First-principles data

We ran HSE on the AgPdSc2 (110) surface (space group P4/mmm) (7.0 Å thin film) (remark: doubtful: the k-mesh, or the interpolation on it, may be too coarse) and found that its density of states within about 0.2 eV of the Fermi level is 0.635 states/eV per atom.
We ran r²SCAN on ordered GaAs0.5Sb0.5 (space group P21) and found that its density of states within about 0.4 eV of the Fermi level is 0.363 states/eV per atom.
We ran DFT-LDA on the Ni2ScGe3 (001) surface (space group I4/mmm) (11.9 Å thin film) and found that its density of states within about 0.2 eV of the Fermi level is 0.748 states/eV per atom.
When an Au-for-Mg substitution in ordered Mg0.5Hg0.5Se (space group Pna21) (1/8 substitution) is calculated with r²SCAN, the lattice constant a is 7.456 Å, the lattice constant b is 8.485 Å, the lattice constant c is 7.027 Å, the mean distance from the doped site to its 4 nearest neighbours is 2.604 Å and the change in volume per atom is -0.291 %.
We ran PET-MAD-S 1.6 (machine-learned potential) on a neutral Hg-site vacancy (site 2 of 3) in ordered Hg0.5Zn0.5Te (space group P1) (24-atom supercell, elemental reference states) and found that its formation energy is 1.46 eV.
We ran GGA-PBEsol on the Ru2V3 (110) surface (space group P4/mmm) (6.3 Å thin film) and found that its work function is 4.78 eV.
We ran GGA-PBEsol on Pt12CrMn3 (space group Im-3m) and found that its energy of mixing from MnPt3 and CrPt3 in the Pm-3m structure is 7.286 meV/atom, its shear modulus (Hill average) is 101.5 GPa, its Young's modulus (Hill average) is 268.5 GPa, its highest zone-centre vibration of the computed cell is 214.5 cm⁻¹, its Poisson's ratio (Hill average) is 0.323 and its longitudinal speed of sound in a polycrystal is 4.603 km/s.
When a B-for-C substitution in GaV3C (space group Cmcm) (1/6 substitution) is calculated with PET-OMAD-S (machine-learned potential), the substitution energy is 0.92 eV.
We ran GGA-PBEsol on the (110) surface of Co3Ni2Si5 (space group P4/mmm) (7.9 Å film) and found that its density of states within about 0.2 eV of the Fermi level is 0.585 states/eV per atom.
We ran r²SCAN on V substituting for Al (11-fold site) in Pt2Al3 (space group P-3m1) (1 in 27) and found that its density of states within about 0.4 eV of the Fermi level is 0.214 states/eV per atom and its spin polarisation near the Fermi level is 13.90 %.
When a W-for-Nb substitution in NbZr3C2N2 (space group P-6m2) (1/4 substitution) is calculated with r²SCAN, the density of states within about 0.4 eV of the Fermi level is 0.299 states/eV per atom.
We ran r²SCAN+SOC on the Al2La8Ge (010) surface (space group C2/m) (7.8 Å thin film) and found that its work function is 3.12 eV.
We ran optB88-vdW on the SnPd8Pt2 (001) surface (space group C2/m) (11.9 Å thin film) and found that its density of states within about 0.2 eV of the Fermi level is 1.419 states/eV per atom.
We ran GGA-PBEsol on a neutral Ba-site vacancy (11-fold site) in AgBa2 (space group P31m) (supercell of 27 atoms) and found that its mean outward shift of the defect site's first shell of neighbours is -0.123 Å and its largest shift of a host atom is 1.246 Å.
We ran HSE on VTi2ZrS8 (space group P-1) and found that its density of states within about 0.4 eV of the Fermi level is 0.069 states/eV per atom, its spin polarisation near the Fermi level is 81.30 % and its largest spin moment on one atom is 1.183 μB.
We ran CAM-B3LYP on VTa2O6 (space group P42/mnm) (remark: not the ground state) and found that its theoretical widest gap near the Fermi level is 4.572 eV, its theoretical gap between filled and empty levels is 4.572 eV and its largest spin moment on one atom is 2.401 μB.
We ran GGA-PBEsol on Y3PS2 (space group P-3m1) (remark: without LO-TO splitting) and found that its highest zone-center phonon frequency is 319 cm-1.
We ran GGA-PBEsol on Ga2Zn2Y (space group P4/nmm) and found that its elastic constant C33 is 133.5 GPa, its elastic constant C44 is 51.60 GPa, its Poisson's ratio (Hill average) is 0.292, its longitudinal speed of sound in a polycrystal is 4.598 km/s, its transverse speed of sound in a polycrystal is 2.491 km/s and its elastic Debye temperature is 318.6 K.
When SnV4Ta3 (space group P4/mmm) is calculated with r²SCAN, the lattice constant a is 4.506 Å and the lattice constant c is 6.296 Å.
We ran r²SCAN on Li4NpO5 (space group I4/m) and found that its bulk modulus is 91 GPa.
When the TlCs2Sb (100) surface (space group Imm2) (9.2 Å thin film) is calculated with HISS+SOC, the ionization energy is 2.11 eV.
When a (110) film of Sr2PdCuAs4 (about 8 Å thick (on the ordered crystal's own axes), with Pt for the outermost Pd) is calculated with optB88-vdW, the density of states within about 0.2 eV of the Fermi level is 0.458 states/eV per atom.
We ran HSE06+D3(BJ) on a Ga-for-Sb substitution in tetradymite-type Sb2SeTe2 (1/14 substitution) and found that its theoretical widest gap near the Fermi level is 0.748 eV and its theoretical gap between filled and empty levels is 0.748 eV. Measurements on undoped Sb2SeTe2 (R-3m) find a band gap of 0.34 eV (296 K, optical transmission).
When a N-for-O substitution (4-fold site) in Cu3NiO6 (space group Cmmm) (1/18 substitution) is calculated with PBEsol+DMFT (remark: doubtful: the cell's symmetry or starting geometry may have kept it from a lower structure), the largest lasting moment of a d shell in the paramagnet is 0.537 μB and the largest instantaneous moment of a d shell is 1.336 μB.